Calculated properties

## Mg₁₂In₅Ga₂ [C2/m, no. 12]
r²SCAN results
volume: 22.4 A^3/atom

## Cu₂PtO₅ [C2/c, no. 15]
r2SCAN+U results
volume: 10.5 A^3/atom

## ordered Ba₀.₅Sr₀.₅AuBi [P3̄m1, no. 164]
r2SCAN+rVV10 results
volume: 30.6 A^3/atom

## (C₄H₈N₁₀)Cl₂·2H₂O [P1̄, no. 2]
r2SCAN+rVV10 results
volume: 9.7 A^3/atom
measured: volume 9.98 Å³/atom (93 K, diffraction)